Q: What does DFT-LDA give for RuSrO3 [I4/mcm, No. 140] (-1% equibiaxial strain in (110))?
A: The N(E) within ~0.2 eV of EF is 0.715 states/eV per atom, the spin polarisation near the Fermi level is -10.49 % and the highest spin magnetic moment among all atomic sites is 0.831 μB.
Experiment gives unstrained RuSrO3 (Pnma) an ordered moment of 1.4 μB (for Ru, neutron powder diffraction).

Q: What does DFT (PBEsol) give for Pb2Si [P3m1]?
A: The bulk modulus is 40 GPa.

Q: What does r²SCAN+D3(BJ) give for KHI2 [R-3m, No. 166]?
A: The wavenumber of the lowest-lying optical phonon at the Brillouin zone centre (negative if imaginary) is 42.12 cm-1, the ⟨ε∞⟩ is 2.719, the orientationally averaged refractive index in the long-wavelength limit is 1.649 and the birefringence (ne − no) is 0.385.

Task: estimate the PET-OMat-S (machine-learned potential) result for Co3Ni [Pm-3m, No. 221].
Answer: volume per atom 10.8 Å³/atom

Task: estimate the HSE06 hybrid DFT result for Nb3W2TiC3 [R3, No. 146].
Answer: volume per atom 13.1 Å³/atom

Q: What does r2SCAN meta-GGA give for PtPdAl2 [Fm-3m]?
A: The N(E) within ~0.2 eV of EF is 0.306 states/eV per atom and the mean carrier speed at the Fermi energy is 10.45 10⁵ m/s.

Q: What does HSE06 hybrid DFT give for ScLuO2 [R-3m, No. 166]?
A: The theoretical energy gap is 0.00 eV.

Task: estimate the optB86b-vdW result for Zn5CdS6 [R3m, No. 160].
Answer: volume per atom 20.6 Å³/atom

Q: What does HSE06+D3(BJ) give for CCl2F2 [Fdd2, No. 43] (at 3 gigapascals)?
A: The theoretical minimum direct band gap is 7.312 eV.

Q: What does r2SCAN meta-GGA give for scheelite-type SrMoO4 [I41/a] (+1.5% biaxial strain in the (001) plane)?
A: The wavenumber of the lowest-lying optical phonon at the Brillouin zone centre (negative if imaginary) is 101.3 cm-1, the ⟨ε∞⟩ is 3.423, the orientationally averaged refractive index in the long-wavelength limit is 1.850 and the birefringence (ne − no) is -0.002.
Measurements on unstrained SrMoO4 (I41/a) find a refractive index of 1.91 (at 589 nm).

Task: estimate the DFT-LDA result for Co3PtN [Pm-3m] (+2% biaxial strain in the (001) plane).
Answer: total magnetic moment per atom 1.03 μB per atom

Q: What does DFT (PBEsol) give for K2TeSe3 [Cc, No. 9]?
A: The volume per atom is 33.3 Å³/atom.

Q: What does SevenNet-0 (machine-learned potential) give for NbMo [Amm2]?
A: The formation energy from the elements is -0.17 eV per atom.

Q: What does HSE03 give for PdTi2Si2 [Immm, No. 71]?
A: The N(E) within ~0.2 eV of EF is 0.593 states/eV per atom.

Q: What does r²SCAN+SOC give for Sn2In7 [P-31m, No. 162] (-0.8% equibiaxial strain in (11-20))?
A: The volume per atom is 26.3 Å³/atom.

Task: estimate the PBEsol+D3(BJ) result for AuNa3O [Pm-3m, No. 221] (+3% (001) biaxial strain, out-of-plane dimension fixed).
Answer: ΔE vs. the undeformed cell 9.252 meV/atom and average in-plane stress (σxx + σyy)/2 (tensile > 0) 2.608 GPa

Q: What does HSE06 hybrid DFT give for InCo2Ge2 [P-3m1, No. 164]?
A: The volume per atom is 14.9 Å³/atom.

Task: estimate the DFT (PBEsol) result for GaBP2 [R3m, No. 160] (+2% equibiaxial strain in (0001)) (remark: without LO-TO splitting).
Answer: highest optical phonon frequency at Γ 720 cm-1

Task: estimate the r2SCAN meta-GGA result for AlB4N3P2 [R3m, No. 160] (-1% equibiaxial strain in (0001)).
Answer: theoretical energy gap 0.47 eV

Task: estimate the DFT (PBEsol) result for Zr2InScC4 [Cmmm, No. 65] (at the lattice parameters of ScInZr2N4).
Answer: λep 0.425 and electron mean free path λ (300 K) 6.289 nm

Task: estimate the DFT (PBEsol) result for Hg3MgTe4 [R3m, No. 160].
Answer: wavenumber of the lowest-lying optical phonon at the Brillouin zone centre (negative if imaginary) 17.78 cm-1 and lattice thermal conductivity perpendicular to the c axis at room temperature 1.717 W/mK

Task: estimate the DFT (PBEsol) result for Zr3RuCd2 [P4/mmm] (remark: without LO-TO splitting).
Answer: highest optical phonon frequency at Γ 217 cm-1

Q: What does DFT (PBEsol) give for RhAlLi2O4 [P2/m, No. 10]?
A: The theoretical minimum direct band gap is 1.459 eV.

Q: What does DFT (PBEsol) give for BaMgRh2N2 [P4/mmm] (on the lattice of CaMgRh2N2)?
A: The N(E) within ~0.2 eV of EF is 0.680 states/eV per atom.